First-principles data

At the HSE level, AlBNP (Pmc21) (+3% biaxial strain parallel to (100)) shows a calculated band gap of 1.48 eV.

According to r²SCAN+SOC, Hf2Zr2CN3 (P3m1) has a calculated band gap of 0.00 eV.

At the HSE level, GaBAsSb (Cc) shows a calculated band gap of 0.82 eV.

At the HSE level, SrPdCuGe2 (I-4m2) shows a calculated band gap of 0.00 eV.

At the HISS level, In4PBi3 (P-43m) (using the In4AsBi3 cell parameters) shows a calculated band gap of 0.00 eV.

Measurements on PtTe (R-3m) find a band gap of 0 eV (a metal, no gap). At the HSE12 level, PtTe (Cmcm) shows a calculated band gap of 0.00 eV.

According to HSE, Ag3Au2Sn (C2) has a calculated band gap of 0.00 eV.

At the LDA (VWN) level, Ni2CuIn (I-4m2) shows a calculated band gap of 0.00 eV.

According to mBEEF, LiGaSeS (I212121) has a calculated band gap of 3.30 eV.

Experiment gives TiAl3 (phase not stated) a band gap of 0 eV (metallic, no gap). At the LAK level, L12 TiAl3 (Pm-3m) shows a calculated band gap of 0.00 eV.

At the GGA-PBEsol level, In3GaAlAs5 (Cm) (using the In3GaAlP5 cell parameters) shows a calculated band gap of 0.70 eV.

At the HSE level, MgPd2In (Fm-3m) shows a calculated band gap of 0.00 eV.

According to HSE, YSc2Ga2N5 (I4/mmm) (using the YSc2In2N5 cell parameters) (remark: doubtful) has a calculated band gap of 0.60 eV.

At the HSE12s level, CdZnS2 (I-42d) shows a calculated band gap of 2.72 eV.

According to M06-2X, KBaSeBr (P4/mmm) has a calculated band gap of 5.20 eV.

At the r²SCAN level, Mg2Cu3Bi (R-3m) shows a calculated band gap of 0.00 eV.

According to GW (G0W0 from r²SCAN), RbInW2O8 (P-3m1) has a calculated band gap of 6.91 eV.

According to r²SCAN+SOC, LiRu2B2 (P4/mbm) has a calculated band gap of 0.00 eV.

In experiments on unstrained Cu (Fm-3m), the band gap is 0 eV (a metal, no gap). According to DFT-LDA, Cu (Fm-3m) (-1% axial strain in the [110] direction) has a calculated band gap of 0.00 eV.

At the r²SCAN level, ordered PbS0.6Se0.4 (C2/m) shows a calculated band gap of 0.68 eV.

At the HSE level, GaGe (Cmc21) shows a calculated band gap of 0.00 eV.

At the r²SCAN level, Ba2BiSbO2Te3 (Cm) shows a calculated band gap of 1.20 eV.

At the DSH level, Sr2CdO3 (Imm2) shows a calculated band gap of 3.92 eV.

At the SCAN+rVV10 level, β-SrHN shows a calculated band gap of 2.29 eV.

In the lab, SrO (Fm-3m) at ambient pressure shows a band gap of 5.8 eV. According to HSE06@PBE, rock-salt SrO (Fm-3m) (under 8 GPa pressure) has a calculated band gap of 4.99 eV.

In the lab, MgZn2O3 (alloy, P63mc) shows a band gap of 3.99 eV (film, optical transmission). At the HSE level, MgZn2O3 (I-4m2) (at 4 GPa) shows a calculated band gap of 3.12 eV.

According to HSE, PdPbF6 (R-3m) has a calculated band gap of 3.22 eV.

At the HSE level, Na2TlNbO4 (I-42m) (-1% biaxial strain parallel to (001)) shows a calculated band gap of 4.52 eV.

At the DFT-LDA level, Ba3OS2 (P-3m1) shows a calculated band gap of 1.82 eV.

According to HSE, Ca2MgNP (P4/mmm) has a calculated band gap of 0.33 eV.

In experiments on unstrained SnS2 (CdI2 type, berndtite, P-3m1), the band gap is 2.2 eV. According to RS-DDH, 2H-SnS2 (P-3m1) (applied [1-100]–[0001] shear of +1.5%) has a calculated band gap of 2.30 eV.

According to DD-RSH-CAM, KNa2AsO4 (I-42m) has a calculated band gap of 8.23 eV.